Calculated properties

| crystal | symmetry | case | theory | remark | result | observed |
|---|---|---|---|---|---|---|
| VRh3 | P63/mmc | point defect Vac_Rh (q = 0), in the vanadium-rich limit, using a cell of 24 atoms | r2SCAN | - | defect formation enthalpy ΔHf 1.99 eV | - |
| La4Rh3 | I-43d | point defect La_Rh (q = 0), 28-atom simulation cell | HSE06 | - | DOS within ~0.4 eV of EF 0.588 states/eV per atom | - |
| sodium hydrosulfide | R3m | point defect P_S, 1/12 substitution | r2SCAN | - | total spin magnetic moment of the cell 1 μB | - |
| ScTiNi4Al2 | P4/mmm | point defect Si_Al (14-fold site), 1/8 substitution | r2SCAN+SOC | doubtful: it includes the strain energy of another functional's geometry | substitution energy 0.04 eV | - |
| Cs2ScAgF6 | Fm-3m | - | GAM | doubtful: it includes the strain energy of another functional's geometry | heat of formation -3.00 eV per atom | - |
| InGa3Se4 | - | neutral In vacancy in a sheet, 32-atom cell | HISS | - | calculated maximum bandgap in the neighbourhood of the Fermi energy 1.863 eV; total spin magnetic moment of the cell 1 μB; maximum site-projected spin moment 0.277 μB | - |
| TiNbMoZn | P4mm | - | BEEF-vdW | doubtful: it includes the strain energy of another functional's geometry | heat of formation -0.13 eV per atom | - |
| Lu3Ru2Al | P4/mmm | - | PBEsol | - | cell volume per atom 19.0 Å3/atom | - |
| LaZrN2 | R-3m | point defect V_N (q = 0), 28-atom supercell, referenced to the pure elements | r2SCAN | - | defect formation enthalpy ΔHf 3.73 eV | - |
| lanthanum oxyorthosilicate | P21/c | point defect Ti_La (8-fold site), 1/8 substitution | HSE06 | - | lattice parameter a 8.981 Å; lattice constant b 7.682 Å; lattice parameter c 6.959 Å; change in average atomic volume -2.541 % | - |
| MgMnBi2S4Br2 | C2/m | point defect Br_S (q = 0) (3-fold site), 30-atom supercell, referenced to the pure elements | HSE06 | not the ground state; doubtful: it includes the strain energy of another functional's geometry | defect formation enthalpy ΔHf 0.86 eV | - |
| ScSeS | P-1 | - | HSE06 | - | lattice parameter a 3.890 Å; lattice constant b 5.162 Å; lattice parameter c 6.971 Å; volumetric mass density 4.032 g cm⁻³; average nearest-neighbour interatomic distance 2.475 Å; minimum atomic pair distance r_min 2.378 Å | - |
| NbW2AlN4 | Pm | point defect V_N (q = 0) (site 1 of 4), 32-atom simulation cell | r2SCAN | doubtful: the average over energy may be far from the value at the Fermi level itself, and can even change the other way | DOS within ~0.4 eV of EF 0.358 states/eV per atom | - |
| NbWS4 | P1 | - | r2SCAN | - | DOS within ~0.4 eV of EF 0.425 states/eV per atom | - |
| fcc silver | - | - | r2SCAN | - | cell volume per atom 17.3 Å3/atom | volume 16.87 Å³/atom (diffraction) |
| BaLa2RuO6 | R-3 | point defect Ba_La (q = 0), 40-atom supercell, referenced to the pure elements | vdW-DF2 | doubtful: it includes the strain energy of another functional's geometry | defect formation enthalpy ΔHf 1.81 eV | - |
| Cd4LaLi | Pmma | - | MS-B86bl | - | DOS within ~0.4 eV of EF 0.532 states/eV per atom | - |
| rock salt gallium telluride | - | - | HSE12s | - | DOS within ~0.4 eV of EF 0.348 states/eV per atom | - |
| CdHg4Te5 (100) | Imm2 | 6.9-Å-thick slab | PBEsol | doubtful: the cells may differ in a second way, such as a distortion that only some of them made, so their differences needn't come from the stated change | surface energy per unit area 0.22 J/m^2 | - |
| NaCl-type plutonium monobismuthide (110) | - | 13.4-Å-thick slab | LDA | not the ground state; doubtful: it includes the strain energy of another functional's geometry | surface energy per unit area 1.13 J/m^2 | - |
| Ir3Zn7 | C2/m | (100) surface, 20.0 Å film | LDA | - | DOS within ~0.2 eV of EF 0.329 states/eV per atom | - |
| BeZnTe2 | P-4m2 | point defect V_Be (q = 0), 32-atom simulation cell | HSE06 | doubtful: the run may have ended in a false, metastable or unconverged electronic or spin state | calculated maximum bandgap in the neighbourhood of the Fermi energy 2.314 eV; total spin magnetic moment of the cell 0.250 μB; maximum site-projected spin moment 0.028 μB | - |
| V6CuP | P3 | - | r2SCAN | - | volumetric mass density 6.629 g cm⁻³; average nearest-neighbour interatomic distance 2.367 Å; lattice parameter a 6.579 Å; lattice parameter c 8.024 Å; average nearest-neighbor distance around Cu (CN = 12) 2.632 Å | - |
| Zr6CoSn2 | P-62m | point defect V_Zr (q = 0) (14-fold site), 27-atom simulation cell | HSE06 | - | DOS within ~0.4 eV of EF 0.736 states/eV per atom | - |
| Al4PAsSb2 | Cm | (010) surface, 6.2 Å film | PBEsol | - | VBM depth below vacuum 5.21 eV | - |
| Sc4GeO8 (100) | C2/m | 5.0-Å-thick slab | HSEsol | - | VBM depth below vacuum 7.17 eV | - |
| GdPtP | - | (11-20) slab, thickness of about 10 Å, with substitution of the outermost Gd by La | PBEsol | - | vacuum work function 3.52 eV | - |
| Zr2NbSe6 | C2/m | - | r2SCAN+D3(BJ) | - | heat of formation -1.33 eV per atom | - |
| yttrium disilicide | P6/mmm | point defect Zn_Si, 1/16 substitution | OFR2 | - | DOS within ~0.4 eV of EF 0.485 states/eV per atom | - |
| MnPd4Cu4 | - | (110) film, about 11 Å thick (on the ordered crystal's own axes), with Au for the outermost Cu | vdW-DF2 | - | net magnetic moment μ 0.47 μB per atom | - |
| primitive tetragonal YRh4B4 | - | point defect Ga_B, 1/16 substitution | r2SCAN | - | lattice parameter a 5.357 Å; lattice parameter c 7.466 Å; mean dopant–nearest-neighbour distance 2.129 Å; change in average atomic volume 2.468 % | - |
| Zr6NiSi5 | C2/m | short dopant–dopant distance | LDA | doubtful: it includes the strain energy of another functional's geometry | defect pairing energy (negative when pairing is favourable) 0.878 eV | - |